When AlRhTa$_{2}$O$_{8}$ (Imm2, orthorhombic) is calculated with PBE (remark: doubtful: it includes the strain energy of another functional's geometry), the enthalpy of mixing ΔH$_{mix}$ from the I41md end members RhTaO$_{4}$ and AlTaO$_{4}$ is 7.893 meV/atom. We ran PBE on the (101) surface plane of ZnIn$_{2}$ (I4/mcm, tetragonal) (8.4 Å film) (remark: doubtful: it includes the strain energy of another functional's geometry) and found that its surface energy σ is 0.4 J/m². We ran PBE+D3(BJ) on a 2D sheet of TiSnS$_{2}$Se$_{2}$ (P2/m, monoclinic) (2 layers) and found that its cleavage energy is 0.4 J/m². When the (110) surface plane of stishovite (silica) (P4$_{2}$/mnm, tetragonal) (5.9 Å film) is calculated with rVV10, the theoretical smallest direct gap is 4.057 eV. Experiment gives bulk SiO2 (P42/mnm) an optical gap of 8.75 eV (single crystal, 290 K, optical absorption threshold).